{"compound": "orthorhombic AuGa", "space_group": "Pnma", "method": "the Boltzmann equation for a metal (r2SCAN, scaled by Ziman's formula, with PBEsol's spin-orbit correction)", "Ziman resistivity ρe-ph at T = 77 K (r²SCAN plus SOC correction, if any) [μΩ-cm]": 3.55}
{"compound": "hexagonal RbY3S4(0001)", "space_group": "P63/mmc", "method": "DFT-r2SCAN", "surface formation energy [J/m²]": 0.46}
{"compound": "Y2MgGa2", "space_group": "P4/mbm", "system": "(301) surface", "method": "DFT-r2SCAN", "work function Φ [eV]": 3.56}
{"compound": "celestine (strontium sulfate)", "space_group": "Pnma", "method": "r2SCAN+rVV10", "volume per atom [Å3/atom]": 12.6, "experiment": "volume = 12.79 Å³/atom (diffraction)"}
{"compound": "monoclinic ScTi4N6", "space_group": "C2/m", "method": "DFT-r2SCAN", "compression modulus [GPa]": 229}
{"compound": "antiperovskite Mg3AsN", "space_group": "Pm-3m", "method": "perturbation theory (r2SCAN)", "optical dielectric constant (AMSET input)": 8.6}
{"compound": "monoclinic Ag4CdGe2S7(010)", "space_group": "Cc", "method": "r2SCAN+rVV10", "remark": "perhaps lowered by a distortion", "surface formation energy [J/m²]": 0.56}
{"compound": "TiCo7", "space_group": "Fm-3m", "method": "DFT-r2SCAN", "compression modulus [GPa]": 192}
{"compound": "rhombohedral In6WO12", "space_group": "R-3", "method": "HSEsol", "computed Eg [eV]": 3.83}
{"compound": "AgCd2GaSe2S2", "space_group": "Cm", "system": "temperature: 600, carriers: electrons, doping: 19", "method": "AMSET, without screening, in r2SCAN with spin-orbit coupling", "electron mobility at 600 K (AMSET) [cm²/(V s)]": 89, "Seebeck coefficient calculated with AMSET at 600 K and an electron concentration of 10¹⁹ cm⁻³ [uV/K]": -174, "(S²σ)_max (n-type, T = 600 K, AMSET) [μW/(cm K²)]": 3.4}
{"compound": "orthorhombic Au2GeO3(401)", "space_group": "Cmc21", "method": "DFT-r2SCAN", "remark": "perhaps lowered by a distortion", "surface formation energy [J/m²]": 0.49}
{"compound": "monoclinic As4Se5", "space_group": "P21", "method": "DFT-HSE06", "computed Eg [eV]": 1.98}
{"compound": "cryolite-type Na3CuF6", "method": "r2SCAN+U", "compression modulus [GPa]": 55}
{"compound": "rhombohedral Y2TiNi3", "space_group": "R-3m", "method": "DFT-r2SCAN", "compression modulus [GPa]": 108}
{"compound": "orthorhombic La2Sn3Bi3", "space_group": "Pmmm", "method": "r2SCAN+rVV10", "shear modulus [GPa]": 17, "Young modulus [GPa]": 46}
{"compound": "trigonal Li5H4", "space_group": "P-3m1", "method": "r2SCAN+rVV10", "absolute reflectance anisotropy between polarizations at 633 nm [points]": 17}